PBE gives RbYMn2O6 (space group P-6m2) a volume of 12 Å³ per atom. r2SCAN gives Heusler Cu2CoSn a volume of 14 Å³ per atom. MACE-MPA-0 (machine-learned potential) gives Ni3Cu3Sn2 (space group Pmm2) (+1% biaxial strain in the (001) plane) a volume of 14 Å³ per atom. PBEsol gives YLu2ScO6 (space group R3) (-0.5% biaxial strain in the (11-20) plane) a volume of 14 Å³ per atom. PBE predicts that ZrTa3Si4 (space group Pmm2) has a volume of 17 Å³ per atom. PBEsol predicts that L10 PdZn (-2% uniaxial strain along [100]) has a volume of 14 Å³ per atom. As measured, unstrained PdZn (P4/mmm) has a volume of 14.06 Å³/atom (diffraction). SevenNet-l3i5 (machine-learned potential) gives Ba3MgNb2O9 (space group P-3m1) a volume of 14 Å³ per atom. Measurements on it find a volume of 13.65 Å³/atom (diffraction). r2SCAN gives MgAgAs-type ScAuSn (+3% uniaxial strain along [001]) a volume of 23 Å³ per atom. When unstrained ScAuSn (F-43m) is measured, the volume is 22.04 Å³/atom (diffraction). SevenNet-l3i5 (machine-learned potential) predicts that In5P4As (space group Imm2) (+1.5% uniaxial strain along [010]) has a volume of 27 Å³ per atom. PBEsol predicts that Ru9Pt (space group P-6m2) (at 3 GPa) has a volume of 13 Å³ per atom. PBEsol gives ordered Mg0.5Cd0.5S (space group R3m) (+1.5% biaxial strain in the (10-10) plane) a volume of 24 Å³ per atom. MACE-MPA-0 (machine-learned potential) predicts that CrTiCN (space group Cm) (-1.2% biaxial strain in the (001) plane) has a volume of 9 Å³ per atom. WC gives fluorite-type tin(IV) oxide a volume of 11 Å³ per atom. As measured, SnO2 (P42/mnm) has a volume of 11.92 Å³/atom (diffraction). PET-OMAD-S (machine-learned potential) predicts that HfOsSi (space group P-62m) (-2.4% uniaxial strain along [11-20]) has a volume of 15 Å³ per atom. PET-OMAD-S (machine-learned potential) gives GeSi13 (space group R3m) (-2% biaxial strain in the (0001) plane) a volume of 20 Å³ per atom. optB88-vdW gives La2Cl3I3 (space group Amm2) (-0.75% uniaxial strain along [100]) a volume of 32 Å³ per atom. PBEsol predicts that Hf2SnGeO8 (space group Cmmm) (+1.5% biaxial strain in the (010) plane) has a volume of 12 Å³ per atom. PBEsol predicts that Ti3NbSi8 (space group Cm) has a volume of 14 Å³ per atom. PBEsol gives magnesium chromite (MgCr2O4) (space group I4_1/amd) a volume of 10 Å³ per atom. As measured, it has a volume of 10.31 Å³/atom (diffraction). PBE gives tetragonal barium metatitanate (space group P4mm) (-2% uniaxial strain along [001]) a volume of 13 Å³ per atom. In experiments on unstrained BaTiO3 (P4mm), the volume is 12.86 Å³/atom (diffraction). PBEsol gives Au3CuIn4 (space group P2/m) a volume of 21 Å³ per atom. WC gives In3SbP2 (space group I-4m2) (-1.5% biaxial strain in the (110) plane) a volume of 28 Å³ per atom. r2SCAN gives ordered InAs0.5Sb0.5 (space group P-4m2) a volume of 32 Å³ per atom. AM05 predicts that chalcopyrite copper thiogallate (space group I-42d) has a volume of 18 Å³ per atom. In experiments on CuGaS2 (I-42d), the volume is 18.72 Å³/atom (diffraction). r2SCAN predicts that scheelite hafnium germanate has a volume of 10 Å³ per atom. As measured, it has a volume of 10.34 Å³/atom (diffraction). EAM (force field) predicts that omega-elemental tantalum (space group P6/mmm) has a volume of 17 Å³ per atom. Experiment gives Ta (P-421m) a volume of 18.34 Å³/atom (diffraction). PBEsol predicts that Rb2PtC2 (space group P-3m1) has a volume of 26 Å³ per atom. Measurements on it find a volume of 26.08 Å³/atom (diffraction). SevenNet-l3i5 (machine-learned potential) gives In2HfSiO7 (space group Cm) a volume of 14 Å³ per atom. MACE-MPA-0+D3(BJ) (machine-learned potential) predicts that Cs2Sn2Br3I3 (space group Pmmm) (+0.75% biaxial strain in the (001) plane) has a volume of 44 Å³ per atom. PET-OMat-S (machine-learned potential) gives SrLaGaO4 (space group I4mm) (+1% biaxial strain in the (110) plane) a volume of 14 Å³ per atom. PET-OMAD-S (machine-learned potential) predicts that LiYAuP2 (space group Pmmm) has a volume of 17 Å³ per atom. PBEsol predicts that ScAuO2 (space group R-3m) (at 10 GPa) has a volume of 13 Å³ per atom.